Calculated properties

optB86b-vdW predicts that FrYTe2 (P6_3/mmc, hexagonal) has a computed smallest direct gap of 1.655 eV.
WC gives Hf3PbO8 (P-43m, cubic) a computed smallest direct gap of 2.409 eV.
MS-B86bl gives InGa2AlO6 (R-3, rhombohedral) (at 5 GPa) a computed smallest direct gap of 3.205 eV.
RS-DDH gives SrZn2O3 (Immm, orthorhombic) a computed smallest direct gap of 4.115 eV.
In experiments on Ga3AlN4 (alloy, P63mc), the band gap is 3.95 eV (film, 106 nm, 300 K, spectroscopic ellipsometry). LDA predicts that Ga3AlN4 (Amm2, orthorhombic) has a computed smallest direct gap of 2.373 eV.
DD-r2SCANH gives Ca3AsBrCl2 (P4/mmm) (on the lattice of Ca3SbBrCl2) a computed smallest direct gap of 3.689 eV.
HSE06 predicts that RbNaAg2Te2 (P-3m1, trigonal) has a computed smallest direct gap of 1.270 eV.
HSE06 gives Al2AsSb (Pmm2) (on the lattice of Ga2AsSb) a computed smallest direct gap of 1.239 eV.
r²SCAN gives Cu3Sc3SiSe8 (P-4, tetragonal) (-3.6% biaxial strain in the (001) plane, other dimensions held) a computed smallest direct gap of 1.680 eV.
DD-r2SCANH predicts that Hf2SnS4Se2 (P-3m1, trigonal) has a computed smallest direct gap of 2.017 eV.
PBEsol predicts that Li2BaSiS4 (I-42m, tetragonal) (on the lattice of Li2RaSiS4) has a computed smallest direct gap of 2.563 eV.
SCAN0 gives Zn2GeSiSbP3 (P1, triclinic) a computed smallest direct gap of 2.335 eV.
HSE06 predicts that Cs2ZrF6 (caesium hexafluorozirconate) (P-3m1, trigonal) (on the lattice of Cs2TiF6) has a computed smallest direct gap of 9.151 eV.
HSE06 predicts that SnSi3 (P-4m2, tetragonal) (-3% uniaxial strain along [100]) has a computed smallest direct gap of 0.702 eV.
M11 gives HgPbSe2 (P-4m2, tetragonal) a computed smallest direct gap of 5.156 eV.
MN15 gives NaAgYInI6 (R3, rhombohedral) (-1% biaxial strain in the (0001) plane) a computed smallest direct gap of 4.806 eV.
HSE06 predicts that Sn2HfSiO6 (R3, rhombohedral) (-3% biaxial strain in the (0001) plane) has a computed smallest direct gap of 4.145 eV.
Experimentally, CaMn2Bi2 (P-3m1) has an ordered moment of 3.85 μB (for Mn, at 5 K, by neutron diffraction, on a powder). HSE06 predicts that CaMn2Bi2 (I4/mmm, tetragonal) (at 0.5 GPa) has a computed smallest direct gap of 0.973 eV and a largest spin moment on one atom of 4.338 μB.
AM05 predicts that MgZn2Se3 (P31m, trigonal) has a computed smallest direct gap of 1.589 eV.
HSE06 predicts that half-Heusler ZrRhSb (+1% biaxial strain in the (110) plane) has a computed smallest direct gap of 2.407 eV.
HSE06+D3 predicts that GaPSe4 (P-42c, tetragonal) (at 0.5 GPa) has a computed smallest direct gap of 2.658 eV.
HSE06 predicts that Ca2In3GaTe8 (Pm, monoclinic) (+3.6% biaxial strain in the (010) plane, other dimensions held) has a computed smallest direct gap of 1.752 eV, an energy relative to the unstrained cell of 16.55 meV/atom and a mean in-plane stress, positive in tension of 1.912 GPa.
Measurements on MgZnO2 (alloy, P63mc) find a band gap of 4.5 eV (film). rSCAN gives MgZnO2 (P6_3mc, hexagonal) (at 3 GPa) a computed smallest direct gap of 2.307 eV.
LDA predicts that Ba3As2P4N8O6 (P-1, triclinic) (-1.2% uniaxial strain along [001]) has a computed smallest direct gap of 3.687 eV.